Calculated properties

compound & space group & case & method & remark & volume [Å³/atom] & experiment \\
\hline
Ge1 S4 Se4 Si3 & Imm2, orthorhombic & - & SevenNet-l3i5+D3(BJ) (machine-learned potential) & doubtful: it relaxed to a cell whose proportions differ from the given one's by over 8% & 25.0 & - \\
Cs3PS3 & R3m & +1.5% uniaxial strain along [1-100] & HSE06 & - & 35.7 & - \\
WZ indium phosphide & - & -1.6% strain applied along the [11$\bar{2}$0] axis & HSE06 & - & 25.5 & unstrained InP (F-43m): volume 25.03 Å³/atom (diffraction) \\
Pt1 Ru1 Sc1 Zr1 & F$\bar{4}$3m, cubic & - & LDA & - & 16.7 & - \\
Cu1 In3 Sb2 Te2 & P$\bar{4}$m2, tetragonal & - & PBEsol & - & 32.1 & - \\
C2 Ta1 W2 & Immm, orthorhombic & - & HSE12s+SOC & - & 11.8 & - \\
Au1 Ge2 Ni1 Y1 & I$\bar{4}$m2, tetragonal & - & r2SCAN & - & 17.8 & - \\
Pt3Pd & I4/mmm & +3% biaxial strain in the (001) plane & r2SCAN & - & 15.3 & - \\
hexagonal GeSb4Te7 & P-3m1 & +0.75% uniaxial strain along [11-20] & r²SCAN+rVV10 & - & 31.7 & - \\
Ge3 Si1 Te4 Ti4 & I$\bar{4}$2m, tetragonal & - & MACE-MPA-0 (machine-learned potential) & - & 19.2 & - \\
BaSrAlNbO6 & F-43m & - & r2SCAN & - & 12.3 & - \\
FrRb3Br4 & Cmmm & - & B1WC & - & 42.9 & - \\
BaMgOPo & P63mc & +3% biaxial strain in the (0001) plane & PBEsol & - & 28.7 & - \\
C1 Mo2 Si1 & Imm2, orthorhombic & - & OFR2 & - & 11.9 & - \\
tantalum phosphide & I4$_{1}$md, tetragonal & - & r²SCAN+SOC & - & 15.7 & - \\
CsRbGeCl4 & I4mm & -1% uniaxial strain along [110] & r2SCAN & - & 32.8 & - \\
C3 I1 N1 & P2$_{1}$/m, monoclinic & - & PBEsol+D3(BJ) & doubtful: it relaxed to a cell whose proportions differ from the given one's by over 8% & 19.6 & - \\
As1 Cu2 Hf2 P1 Si2 & P4mm, tetragonal & - & r²SCAN-L & - & 15.5 & - \\
PbGe3Si & Imm2 & +3% uniaxial strain along [010] & PET-MAD-S 1.6 (machine-learned potential) & - & 26.1 & - \\
Ag2 Cd1 Ge1 S2 Se2 & Fmm2, orthorhombic & - & B1WC & - & 23.8 & - \\
Au2SnGeAs2 & P1 & - & SevenNet-l3i5 (machine-learned potential) & - & 25.0 & - \\
silicon carbide & P4$_{2}$/mnm, tetragonal & -3% strain applied along the [100] axis & r2SCAN & - & 10.6 & unstrained SiC (24-layer polytype, R3m): volume 10.37 Å³/atom (diffraction) \\
RbKNaSb & P63mc & - & BLYP & - & 42.8 & - \\
Ga2Al3P2Sb3 & R3m & - & SOGGA & - & 25.0 & - \\